DFT results

Calculations on HfZrTiS6 [P3m1] (+1.5% uniaxial strain along [11-20], other dimensions held) with HISS (remark: doubtful: the cells may differ in a second way, such as a distortion that only some of them made, so their differences needn't come from the stated change) yield a calculated bandgap of 1.58 eV.

Calculations on orthorhombic Ga2AlNP2 [Imm2, #44] with GGA-PBEsol yield a calculated minimum direct band gap of 0.354 eV.

With GGA-PBEsol, we obtain for orthorhombic MgZnPtO4 [Imma, #74] a formation energy of -1.51 eV per atom.

Calculations on delta-GaSe [P63mc] (-1% uniaxial strain along [1-100]) with rVV10 yield an atomic volume of 25.6 Å3/atom. In experiments on unstrained GaSe (P63mc), the volume is 24.41 Å³/atom (diffraction).

Calculations on orthorhombic ordered Cd0.25Hg0.75S0.25Te0.75 [Amm2, #38] with Stillinger-Weber (force field) yield an atomic volume of 31.3 Å3/atom.

Calculations on cubic TiCu3 [Fm-3m, #225] with GGA-PBEsol yield an incompressibility of 161 GPa.

With HSE, we obtain for tetragonal ordered Sr0.5Ca1.5Zn [P4mm, #99] a DOS within ~0.2 eV of EF of 0.656 states/eV per atom, a VRH shear modulus G of 15.29 GPa, a Young's modulus E in the Hill approximation of 37.41 GPa, an elastic stiffness coefficient c11 of 41.81 GPa, an elastic stiffness coefficient c12 of 11.86 GPa and an elastic stiffness coefficient c13 of 15.83 GPa.

With MACE-MPA-0 (machine-learned potential), we obtain for Mo4CoSi [I422] (remark: without LO-TO splitting) a top zone-centre optical mode of 375 cm-1.